First-principles data

YFeW$_{2}$O$_{8}$ in P$\bar{1}$ by r2SCAN+U → maximum local magnetic moment 3.34 μB, μ$_{0M}$ 0.00 T, E(lowest non-FM order) − E(FM) -46 meV per magnetic atom
Mg$_{2}$RuGa$_{3}$ in P6$_{3}$/mmc by r2SCAN → bulk modulus B$_{0}$ 98 GPa
BaMo4Sb2O16 in C2/c by r2SCAN+rVV10 → average volume per atom 14.5 A^3/atom
scheelite strontium tungsten oxide by HSE06 → calculated band gap 6.07 eV
CuFe$_{2}$V$_{3}$O$_{12}$ in P$\bar{1}$ by r2SCAN+U → bulk modulus B$_{0}$ 102 GPa
Co4Pd3 in I4/mmm by r2SCAN → maximum local magnetic moment 2.09 μB, μ$_{0M}$ 1.14 T, modulus of the electron spin polarization P(E$_{F}$) 62 %, E(lowest non-FM order) − E(FM) 10 meV per magnetic atom
Ba$_{2}$TiS$_{4}$ in Pnma by HSE06 → calculated E$_{g}$ (direct) 2.95 eV
orthorhombic strontium hafnium oxide in Pnma by HSE06 → calculated band gap 5.86 eV [measured: SrHfO3 (Pnma): band gap 6.1 eV (film, spectroscopic ellipsometry)]
Sc3Fe7B2 in R-3m by r2SCAN → formation energy -0.26 eV/atom
BiCu$_{3}$Ni$_{4}$O$_{12}$ in Im$\bar{3}$ by r2SCAN → modulus of rigidity (G) 96 GPa, Young's modulus 251 GPa
chalcopyrite magnesium silicon diphosphide by derived from diffusion Monte Carlo on cohesion (with LDA's fixed nodes) and from the RPA on formation and cohesion (on r2SCAN's orbitals) → RPA underestimate of E$_{coh}$ 0.08 eV/atom
Sc4PdZn3 in P4/mmm, (111) surface by r2SCAN → surface energy 1.48 J m-2
Cs$_{2}$V$_{4}$O$_{9}$ in I$\bar{4}$2d by r2SCAN → net magnetization 0.00 μB/atom
Cu7Mn11O24 in P1 by r2SCAN+U+rVV10 → formation energy -1.58 eV/atom
TbTiSi in P4/nmm by r2SCAN (remark: 4f levels left out) → calculated band gap 0.00 eV
(011) KLa$_{2}$CuSe$_{4}$ surface in Cmcm by r2SCAN+rVV10 → surface energy 0.67 J m-2
LuTa$_{7}$O$_{19}$ in P$\bar{6}$c2 by HSE06 → calculated band gap 4.85 eV
Rb3ScF6 in Fm-3m by r2SCAN+rVV10 → net magnetization 0.00 μB/atom
Ta$_{3}$SiC in Pnma by r2SCAN → net magnetization 0.00 μB/atom
Ag$_{2}$CdSnSe$_{3}$S in Cm by r2SCAN+rVV10 → formation energy -0.39 eV/atom
Pr5Co19B6 in P6/mmm by r2SCAN → formation energy -0.14 eV/atom
MgHgSn2P4 in I-4 by a fit to the RPA's screening (on r2SCAN's bands) → range-separation parameter μ 1.18 Å⁻¹
Ti$_{3}$NbAl$_{2}$ in P$\bar{3}$m1 by r2SCAN → bulk modulus B$_{0}$ 130 GPa
strontianite (strontium carbonate) by derived from diffusion Monte Carlo on cohesion (with LDA's fixed nodes) and from the RPA on formation and cohesion (on r2SCAN's orbitals) → RPA underestimate of E$_{coh}$ 0.36 eV/atom
LaZn$_{2}$PN$_{4}$ in I$\bar{4}$2m by r2SCAN+rVV10 → net magnetization 0.00 μB/atom
TlDyS$_{2}$ in R$\bar{3}$m by HSE06 (remark: 4f levels left out) → calculated E$_{g}$ (direct) 3.20 eV
RbLiCdO2 in C2/m by r2SCAN → formation energy -1.47 eV/atom
ScNi$_{2}$Si$_{3}$ in I4/mmm by the RPA on the bulk modulus (on r2SCAN's orbitals) → random phase approximation (RPA) bulk modulus B 143.8 GPa
Gd$_{2}$Ni(SO$_{4}$)$_{2}$(TeO$_{3}$)$_{2}$ in P$\bar{1}$ by r2SCAN+U → modulus of rigidity (G) 27 GPa, Young's modulus 69 GPa
(114) Ir$_{4}$CuGa$_{3}$ surface in I4/mmm by r2SCAN → surface energy 1.87 J m-2
CuGe$_{2}$As$_{3}$ in Cc by r2SCAN → formation energy -0.06 eV/atom
rock salt calcium monotelluride by the RPA on formation and cohesion (on r2SCAN's orbitals) → RPA cohesive energy 3.77 eV/atom, RPA formation energy -1.89 eV/atom [measured: cohesive energy 662 kJ/mol (heats of formation), formation enthalpy -65 kcal/mol (NaCl type, 298 K)]